V2AsC MAX phase
functional: r²SCAN
volume: 12 Å³/atom

HfZr2Au (space group P4/mmm)
functional: GGA-PBEsol
volume: 21 Å³/atom

LaCuO2 (space group Pmma)
functional: MACE-MPA-0 (machine-learned potential)
volume: 16 Å³/atom
experiment: LaCuO2 (R-3m): volume = 18.10 Å³/atom (diffraction)

MgGeSe3 (space group R-3)
functional: MACE-MPA-0 (machine-learned potential)
volume: 23 Å³/atom

Pb4ZnS4Se (space group R3m)
functional: r²SCAN
volume: 25 Å³/atom

high-pressure clinoenstatite (MgSiO3) (space group C2/c), -0.75% biaxial strain in the (001) plane
functional: AM05
volume: 10 Å³/atom
experiment: unstrained MgSiO3 (Pbca): volume = 10.41 Å³/atom (diffraction)

ordered In0.25Ga0.25Al0.5P0.5Sb0.5 (space group P2), under biaxial strain of +1.2% in the (001) plane
functional: r²SCAN
volume: 26 Å³/atom

PtRhCuAl (space group P4_2/mmc)
functional: r²SCAN
volume: 13 Å³/atom

SrSnZnSb2 (space group Cmc2_1)
functional: PET-MAD-S 1.6 (machine-learned potential)
volume: 29 Å³/atom

HfAsSb (space group P4/nmm)
functional: PET-MAD-S 1.6 (machine-learned potential)
volume: 22 Å³/atom

K2GaF5 (space group P4/mmm)
functional: r²SCAN+SOC
volume: 17 Å³/atom

ordered In0.75Ga0.25Se0.75S0.25 (space group Cm), at 6 GPa
functional: PET-MAD-S 1.6+D3(BJ) (machine-learned potential)
volume: 24 Å³/atom

WSi2 (space group Fmmm)
functional: HSE
volume: 13 Å³/atom
experiment: WSi2 (I4/mmm): volume = 13.48 Å³/atom (diffraction)

CaYIr2 (space group P4/mmm)
functional: r²SCAN
volume: 20 Å³/atom

SnNi3Ge2 (space group P6/mmm)
functional: MS0
volume: 14 Å³/atom

ZrN (space group P-62m), +1.2% biaxial strain in the (0001) plane
functional: PET-OMAD-S (machine-learned potential)
volume: 13 Å³/atom
experiment: unstrained ZrN (Fm-3m): volume = 11.99 Å³/atom (diffraction)

BaSrAs2 (space group P-6m2)
functional: vdW-DF3-opt1
volume: 33 Å³/atom

TiIrRuCu (space group Pmmm)
functional: SOGGA11
volume: 14 Å³/atom

Hf3PtSe8 (space group P-3m1), under biaxial strain of -0.8% in the (0001) plane
functional: rVV10
volume: 25 Å³/atom

BaRu2Cd (space group R-3m)
functional: rMS-RPBEl
volume: 26 Å³/atom

Sc3Pd2Cu (space group P4/mmm)
functional: r²SCAN
volume: 18 Å³/atom

ordered In0.75Al0.25Sb0.5As0.5 (space group C2)
functional: r²SCAN+SOC
volume: 30 Å³/atom

ordered InSn0.75Ge0.25Bi (space group Cm)
functional: GGA-PBEsol
volume: 27 Å³/atom

Si2GeP4 (space group Imma)
functional: GGA-PBEsol
volume: 18 Å³/atom

ordered PbCdSe0.5Te1.5 (space group Pm)
functional: SevenNet-0 (machine-learned potential)
volume: 35 Å³/atom

NiAs-type PtSn, under biaxial strain of -0.8% in the (11-20) plane
functional: revTPSS
volume: 20 Å³/atom
experiment: unstrained PtSn (P63/mmc): volume = 19.78 Å³/atom (diffraction)

RuPt (space group P-3m1)
functional: r²SCAN
volume: 14 Å³/atom

WMnFeAl (space group F-43m), under biaxial strain of -1% in the (001) plane
functional: r²SCAN+rVV10
volume: 12 Å³/atom

wolframite-type MgWO4 (space group P2/c), -1% biaxial strain in the (001) plane
functional: SCAN+rVV10
volume: 11 Å³/atom
experiment: unstrained MgWO4 (P2/c): volume = 11.00 Å³/atom (diffraction)

AgAlS2 (space group P3m1)
functional: GGA-PBEsol
volume: 18 Å³/atom
experiment: volume = 18.14 Å³/atom (diffraction)

ordered Sn0.125Si0.875 (space group I-42m), at 1 GPa
functional: GGA-PBEsol
volume: 21 Å³/atom

FeRh3Al2 (space group P4/mmm)
functional: SevenNet-l3i5 (machine-learned potential)
volume: 13 Å³/atom